Simulation summary

In the lab, CdF2 (Fm-3m) shows a bulk modulus of 100.56 GPa (fluorite, 295 K, isothermal, ultrasonic pulse). According to BLYP, cubic cadmium difluoride has a bulk modulus B0 of 89 GPa.

In the lab, BaWO4 (I41/a) shows a bulk modulus of 57 GPa. At the MS2 level, scheelite-type barium tungsten oxide (#88) shows a bulk modulus B0 of 62 GPa.

At the r²SCAN+D4 level, alunite (KAl3(SO4)2(OH)6) shows a bulk modulus B0 of 69 GPa.

Measurements on CdCO3 (R-3c) find a bulk modulus of 97 GPa (calcite structure, powder, 300 K, high-pressure energy-dispersive XRD). At the revTPSS level, otavite (cadmium(II) carbonate) shows a bulk modulus B0 of 97 GPa.

Measurements on RbI (Fm-3m) find a bulk modulus of 11.1 GPa (298 K, adiabatic). At the DFT (PBE) level, rock-salt RbI (Fm-3m) shows a bulk modulus B0 of 9 GPa.

Experiment gives GaAs (F-43m) a bulk modulus of 75 GPa (cubic). At the RPA level, zinc blende gallium monoarsenide (#216) (structure from r2SCAN relaxation) shows a bulk modulus B0 of 74 GPa.

According to revPBE, Reuss's bound, as under hydrostatic pressure, kagome CsTi3Bi5 has a bulk modulus B0 of 13 GPa.

In the lab, GaN (P63mc) shows a bulk modulus of 188 GPa (hexagonal). At the r²SCAN+D3 level, wurtzite gallium mononitride (#186) shows a bulk modulus B0 of 201 GPa.

Measurements on Ca5(PO4)3F (P63/m) find a bulk modulus of 98 GPa (fluorapatite). At the HSE06 hybrid DFT level, pentacalcium fluoride triphosphate (#176) shows a bulk modulus B0 of 88 GPa.

Experiment gives PtAs2 (Pa-3) a bulk modulus of 224 GPa (cubic pyrite, powder, synchrotron X-ray diffraction in diamond anvil cell). At the vdW-DF-cx level, pyrite-type platinum diarsenide shows a bulk modulus B0 of 151 GPa.

Experiment gives Ti2InC (P63/mmc) a bulk modulus of 148 GPa (211 MAX phase, hexagonal, powder, 300 K, high-pressure synchrotron XRD in DAC). According to r2SCAN meta-GGA, Ti2InC (P63/mmc) has a bulk modulus B0 of 138 GPa.

Experimentally, NiS2 (Pa-3) has a bulk modulus of 109 GPa (vaesite, isothermal, linear P-V fit to 4 GPa, static compression). At the HSE06 hybrid DFT level, cubic nickel disulphide shows a bulk modulus B0 of 88 GPa.

When CeB6 (Pm-3m) is measured, the bulk modulus is 168 GPa (200 K, from elastic constants). At the RPBE level, cerium hexaboride (#221) shows a bulk modulus B0 of 161 GPa.

In experiments on Ca3Fe2Si3O12 (Ia-3d), the bulk modulus is 157 GPa (andradite, garnet, single crystal, 298 K, adiabatic, 96 mol% andradite). According to PET-OMat, Reuss's bound at 300 K, on a structure that the potential relaxed and DFT didn't, Ca3Fe2Si3O12 (#230) has a bulk modulus B0 of 131 GPa.

Experiment gives TbN (Fm-3m) a bulk modulus of 176 GPa (high-pressure X-ray powder diffraction to 43 GPa). At the AM05 level, TbN (Fm-3m) shows a bulk modulus B0 of 171 GPa.

In experiments on EuF2 (Fm-3m), the bulk modulus is 64.4 GPa (fluorite, 300 K, adiabatic, ultrasonic pulse). According to DFT-LDA, europous fluoride (#225) has a bulk modulus B0 of 90 GPa.